DFT results

S₅SeSn₂Ti [P3m1, trigonal] / r2SCAN+D3(BJ) / volume 22.3 Å³/atom
WCoGe [P-62m], spins ferromagnetic / GGA-PBE / density of states within about 0.4 eV of the Fermi level 0.987 states/eV per atom / spin polarisation near the Fermi level -15.89 % / largest spin moment on one atom 0.722 μB
ordered Sn₀.₈₇₅Ge₀.₁₂₅ [P4̄3m, cubic] / GGA-PBE / volume 34.8 Å³/atom
NaAg2PS4 [I-42m] / LDA / calculated smallest direct gap 1.957 eV
Ba2FeNbO6 [P4/mmm] / AM05 (remark: not the ground state) / formation energy -2.63 eV/atom
AsGa₂InN₂ [P3m1, trigonal], (112̄0) plane strained biaxially by -3% / GGA-PBEsol / volume 15.7 Å³/atom
beta-silver aluminate, (010) plane strained biaxially by +2.4% / MACE-MPA-0 (machine-learned potential) / energy relative to the unstrained cell 5.676 meV/atom / mean in-plane stress, positive in tension 2.892 GPa
Ba3ZrSn2O9 [Cmmm] / rigid-ion Morse (force field) / shear modulus (Hill average) 96.00 GPa / Young's modulus (Hill average) 240.5 GPa / Poisson's ratio (Hill average) 0.253 / longitudinal speed of sound in a polycrystal 6.505 km/s / transverse speed of sound in a polycrystal 3.743 km/s / elastic Debye temperature 509.9 K
lithium chromium oxide [C2/m, monoclinic] / mBJ / calculated band gap 3.27 eV
cubic GeTe [Fm-3m] / HSE (remark: doubtful: the step to a band edge, which was taken from another method's bands, may not hold here) / calculated smallest direct gap 0.341 eV
B4N3P [Amm2] / GFN1-xTB (tight binding) / shear modulus (Hill average) 231.9 GPa / Young's modulus (Hill average) 548.2 GPa / Poisson's ratio (Hill average) 0.182 / Vickers hardness (empirical estimate) 35.02 GPa / longitudinal speed of sound in a polycrystal 13.57 km/s / transverse speed of sound in a polycrystal 8.461 km/s
Na3N [P6/mmm], +2.25% shear strain between [0001] and [1-100] / GGA-PBEsol (remark: doubtful) / density of states within about 0.2 eV of the Fermi level 0.101 states/eV per atom
Ag₃CuNi₂Sn₂ [P4̄m2, tetragonal] / GGA-PBEsol / formation energy 0.00 eV/atom
Nb₂O₈TiV [Cm, monoclinic], +1.5% uniaxial deformation along [001] / LDA / lattice constant a 12.24 Å / lattice constant b 3.840 Å / lattice constant c 6.624 Å / density 4.625 g/cm³ / mean distance to the nearest neighbour 1.878 Å / shortest distance from Ti to its first shell of neighbours 1.763 Å
ordered W₀.₅Mo₀.₅Se₂, 2D form, in the unit cell of WMoS₄ / HSE06@PBE / ionization potential 5.21 eV
Al₈Co₄Zr [I4/mmm, tetragonal] / SevenNet-0 (machine-learned potential) / lowest optical phonon at the zone centre (negative if imaginary) 87.63 cm⁻¹
Ni₂OS [R3̄m, rhombohedral] / GGA-PBE / density 6.157 g/cm³ / mean distance to the nearest neighbour 2.205 Å / lattice constant a 3.151 Å / lattice constant c 15.57 Å / mean distance from the Ni site to its 6 nearest neighbours 2.236 Å
Br₂ClCsPb [P4/mmm, tetragonal] / GW (G₀W₀@PBE) / calculated band gap 2.30 eV [experimental value: Br2ClCsPb (alloy, Pnma): band gap 2.59 eV]
TiZn₂ [Fd3̄m, cubic] / LDA / lowest optical phonon at the zone centre (negative if imaginary) 103.5 cm⁻¹
BaMgOSe [Pm, monoclinic] / SevenNet-l3i5 (machine-learned potential) / formation energy -1.99 eV/atom
C₂TiW [P3m1, trigonal] / GGA-PBE / volume 12.5 Å³/atom
CuMgPI [Pmm2], at 1 GPa / r²SCAN / density of states within about 0.2 eV of the Fermi level 0.475 states/eV per atom / mean Fermi velocity 3.294 10⁵ m/s
anatase TiO2 [I41/amd] / GW (G₀W₀@PBE) / calculated band gap 3.52 eV [experimental value: band gap 3.2 eV (anatase, bulk value)]
B2 RuSi / r²SCAN / volume 12.4 Å³/atom